DFT results

orthorhombic Mo₄Rh₃Pt (space group Cmm2); DFT (r2SCAN); resistivity ρ at 300 K 13 μΩ cm
rhombohedral ordered Ge₀.₅Si₂.₅C (space group R3m); HSE12s; N(E) within ~0.2 eV of EF 0.106 states/eV per atom
CaPdAuAg (space group I-4m2); DFT (r2SCAN); resistivity ρ at 300 K 7 μΩ cm
tetragonal ordered Cd₀.₅Hg₀.₅Se (space group P4/mmm); PET-OMat-S (machine-learned potential); min. optical phonon freq. at Γ (imag. as negative) 33.80 cm⁻¹
orthorhombic CaGaSi (space group Pmmm); HSE12+SOC; calculated band-gap energy 0.0 eV [measured: CaGaSi (phase not stated): band gap 0 eV (a metal, no gap)]
monoclinic InScGaB₂N₅ (space group Cm); r²SCAN+D3(BJ) (remark: doubtful); directionally averaged hole effective mass (harmonic mean) 0.685 m0
hexagonal HfZnIn (space group P6₃/mmc); MACE-MPA-0 (machine-learned potential); C44 77.03 GPa; Poisson's ratio νH in the Hill approximation 0.262; polycrystalline P-wave velocity 4.005 km s⁻¹; speed of sound (shear waves, polycrystal) 2.273 km s⁻¹; Debye temperature derived from elastic moduli 281.3 K
chalcopyrite CuBSe2 (space group I-42d), -4.5% uniaxial strain along [001], other dimensions held; DFT-PBEsol; energy relative to the unstrained structure 15.36 meV atom⁻¹; uniaxial stress (tension positive) -6.624 GPa
triclinic ordered Na₀.₇₅Li₀.₂₅HSe (space group P1); optB88-vdW (remark: doubtful); directionally averaged hole effective mass (harmonic mean) 1.077 m0
tetragonal ScZr₂Si (space group I4̄m2); hybrid DFT (HSE06); enthalpy of formation -0.3 eV/atom
tetragonal Y₂CuZnP₂O₂ (space group P4̄m2); BEEF-vdW; volume 16 Å^3/atom
monoclinic Ag₂ZnSiO₄ (space group Pc), -3% biaxial strain in the (001) plane; DFT-PBEsol; calculated band-gap energy 0.5 eV
tetragonal RbI₂ (space group I4/mmm); B1WC; calculated direct band gap 2.661 eV
trigonal NaLi₂InP₂ (space group P3̄m1); mBJ; calculated band-gap energy 1.1 eV
SnSb2Te4 (space group R-3m), -1% uniaxial strain along [1-100]; rVV10; volume 34 Å^3/atom [measured: unstrained SnSb2Te4 (R-3m): volume 31.94 Å³/atom (diffraction)]
tetragonal TiNiPd₂ (space group P4/mmm), at 9 GPa; r²SCAN+rVV10; N(E) within ~0.2 eV of EF 0.383 states/eV per atom; average band velocity magnitude at EF 2.497 10⁵ m/s
RbKS5 (space group Cm); r²SCAN+SOC; volume 31 Å^3/atom
monoclinic ordered Sn₀.₂₅Ge₀.₇₅O₂ (space group P2/m); r²SCAN+rVV10; calculated band-gap energy 2.2 eV
TaWN2 (space group P-6); DFT (r2SCAN); N(E) within ~0.4 eV of EF 0.424 states/eV per atom
tetragonal CuO (space group P4₂/mmc), +2.4% uniaxial strain along [001], other dimensions held; DFT (r2SCAN); basal-plane ρλ 16.50 10⁻¹⁶ Ω m²; ρ0λ along c 8.124 10⁻¹⁶ Ω m²; energy relative to the unstrained structure 7.189 meV atom⁻¹; uniaxial stress (tension positive) 8.784 GPa
tetragonal KLiSe (space group P4/nmm); GW (G0W0@PBE); calculated band-gap energy 4.3 eV
cubic ScZrZn₂ (space group Fm3̄m); MACE-MPA-0 (machine-learned potential); K0 77 GPa
hexagonal Zr₃AuAl₃Si₂ (space group P6̄2m); HSE12s+SOC; calculated band-gap energy 0.0 eV
cubic MgGa₂ (space group Fd3̄m); MS-B86bl; calculated band-gap energy 0.0 eV
triclinic ordered InAl₀.₅Ga₀.₅Se₃ (space group P1); hybrid DFT (HSE06); enthalpy of formation -0.7 eV/atom
trigonal GaSbNP (space group P3m1); PET-OMAD-S (machine-learned potential) (remark: without LO-TO splitting); highest phonon wavenumber at q = 0 (without LO–TO splitting) 540 cm⁻¹
monoclinic Cd₃In₃P₃Se₂S (space group Cm), at 1 GPa; SevenNet-l3i5 (machine-learned potential); volume 27 Å^3/atom
tetragonal Ba₄GeS₅ (space group I4); DFT (r2SCAN); enthalpy of formation -2.0 eV/atom
Hf2TaNb3N6 (space group R32); DFT-PBEsol; K0 320 GPa
cubic MgZnGa (space group F4̄3m); PET-OMAD-S (machine-learned potential); min. optical phonon freq. at Γ (imag. as negative) 148.3 cm⁻¹
SnGeO3 (space group R-3); rVV10; min. optical phonon freq. at Γ (imag. as negative) 110.2 cm⁻¹
CoNi2Ga3 (space group P4/mmm), at 2 GPa; OFR2; N(E) within ~0.2 eV of EF 0.510 states/eV per atom